Computed values

With r²SCAN0, we obtain for zinc-blende AlP (F-43m) (-1.5% biaxial strain in the (111) plane) a calculated smallest direct gap of 5.288 eV. Experimentally, unstrained AlP (F-43m) has a smallest direct gap of 3.56 eV (300 K). With GFN1-xTB (tight binding), we obtain for SiGe (No. 194) a volume of 19 Å³/atom. With HSE, we obtain for WRu2 (No. 2) a bulk modulus of 326 GPa. With GGA-PBEsol, we obtain for Rb2Se (No. 43) (remark: without LO-TO splitting) a highest zone-center phonon frequency of 115 cm-1. With PET-OMat-S (machine-learned potential), we obtain for Mo2TaVC2 (No. 8) a bulk modulus of 226 GPa. Calculations on hexagonal La2O3 (uniaxial [11-20] strain of +3%) with PBEsol+D3(BJ) yield a calculated smallest direct gap of 3.874 eV. Experiment gives La2O3 (C-form, Ia-3) an optical gap of 5.6 eV (film, onset of strong absorption, UV absorption edge). With HSE, we obtain for Ir2CoNi (C2/m) (-0.75% uniaxial strain along [100]) a calculated band gap of 0.0 eV. Calculations on TiSi3O8 (No. 47) with PET-OMAD-S (machine-learned potential) yield a volume of 9 Å³/atom. Calculations on La2AlGa (No. 38) (constrained to the La2AlSi lattice) with r²SCAN yield a mean distance to the nearest neighbour of 2.896 Å and a mean distance from the Ga site to its 2 nearest neighbours of 2.570 Å. Calculations on Li3HF2 (No. 164) with HSE yield a calculated smallest direct gap of 6.955 eV. Calculations on NH4CdCl3-type RbPbI3 with r²SCAN yield a highest zone-centre vibration of the computed cell of 118.7 cm⁻¹. Calculations on Ba2BiNbO6 (R-3) (+1% biaxial strain in the (0001) plane) with HISS yield a calculated band gap of 3.7 eV. In experiments on Ba2BiNbO6 (double perovskite, R-3), the band gap is 2.8 eV (film, 300 K, UV-vis-NIR absorption). With rVV10, we obtain for AgC2SeSO6F6 (P1) a formation energy of -1.1 eV/atom. Calculations on CaLaRh2 (No. 225) with WC yield a calculated band gap of 0.0 eV. With HSE, we obtain for HfMg (No. 129) a volume of 23 Å³/atom. Calculations on TiNbMoN3 (No. 8) with GGA-PBEsol yield a formation energy of -1.3 eV/atom. With GGA-PBEsol, we obtain for MgHgTe2 (No. 31) a transverse speed of sound in a polycrystal of 1.425 km/s and an elastic Debye temperature of 151.4 K. With GGA-PBEsol, we obtain for Y6C3Se2S (No. 12) (at 4.5 GPa) (remark: without LO-TO splitting) a highest zone-center phonon frequency of 474 cm-1. With MACE-MPA-0 (machine-learned potential), we obtain for Nb2Ni (I4/mcm) a volume of 16 Å³/atom. Calculations on Sc3CuGaAl2Ge2 (No. 38) with rSCAN (remark: doubtful: it includes the strain energy of another functional's geometry) yield a formation energy of -0.7 eV/atom. With HSE, we obtain for Nb4N2SnS (No. 187) a density of states within about 0.2 eV of the Fermi level of 0.565 states/eV per atom. Calculations on Ca2Al3 (No. 71) with HISS yield a density of states within about 0.2 eV of the Fermi level of 0.448 states/eV per atom. Calculations on CaCdZn2Te4 (No. 115) with PET-OMat-S (machine-learned potential) (remark: doubtful: the cell is unstable against strain in DFT) yield an elastic constant C11 of 55.55 GPa, an elastic constant C12 of 16.53 GPa, an elastic constant C13 of 29.29 GPa, an elastic constant C33 of 53.01 GPa and an elastic constant C44 of -0.56 GPa. Calculations on Lu5ScTaO12 (No. 1) with r²SCAN yield a highest zone-centre vibration of the computed cell of 781.4 cm⁻¹ and an energy of mixing from Sc6TaO12 and Lu6TaO12 in the R-3 structure of 3.234 meV/atom.